1. CoNiInBi (space group Pmn2_1): DFT-PBEsol cell volume per atom 17.5 Å³ per atom
2. Li2Lu2Pd2SiGe (space group P3m1), superlattice with 3/3 periodicity: DFT-HSE06 mass density 8.659 g/cc, mean nearest-neighbour distance 2.744 Å, lattice constant a 4.514 Å, length of lattice vector c 22.08 Å, average distance from Ge to its 8 nearest neighbors 2.771 Å, average distance from Si to its 8 nearest neighbors 2.755 Å
3. NbSe2 (space group P63mc): GFN1-xTB (tight binding) average DOS within approximately ±0.4 eV of the Fermi level 0.998 states/eV per atom
4. In4SeS (space group R3m), 1 + 1 superlattice: DFT-PBEsol cell volume per atom 25.2 Å³ per atom
5. Ti6AlSn (space group P-3m1), superlattice with 2/2 periodicity: SevenNet-0 (machine-learned potential) Voigt–Reuss–Hill shear modulus 17.37 GPa, Hill-averaged Young's modulus 49.49 GPa, polycrystalline Poisson's ratio ν (Hill average) 0.425, aggregate compressional wave velocity VP 5.068 km/s, polycrystalline transverse sound velocity 1.833 km/s, Debye temperature ΘD from the average sound velocity 239.3 K
6. zincblende SiGe: DFT-PBEsol computed electronic band gap 0.46 eV [experimental value: Si0.5Ge0.5 (alloy, amorphous): optical gap 1.45 eV (film, hydrogenated a-Si,Ge:H, about 50 at.% Ge, glow discharge, Tauc plot)]
7. B2 CoFe (space group Pm-3m): PBEsol+SOC net magnetization 2.24 Bohr magnetons per atom [experimental value: saturation moment per atom 2.4 μB (nearly complete atomic order)]
8. LaAmI6 (space group P-6), 1 + 1 superlattice: DFT-r2SCAN cell volume per atom 40.3 Å³ per atom
9. WVS4 (space group Cmm2): DFT (LDA) average DOS within approximately ±0.4 eV of the Fermi level 0.494 states/eV per atom
10. ZrSnS2Se2 (space group Cc): SevenNet-l3i5 (machine-learned potential) B0 31 GPa
11. wurtzite HgTe: Stillinger-Weber (force field) cell volume per atom 33.7 Å³ per atom [experimental value: HgTe (F-43m): volume 33.50 Å³/atom (diffraction)]
12. TaRu2In (space group Fm-3m): v2-sregTM average DOS within approximately ±0.4 eV of the Fermi level 0.263 states/eV per atom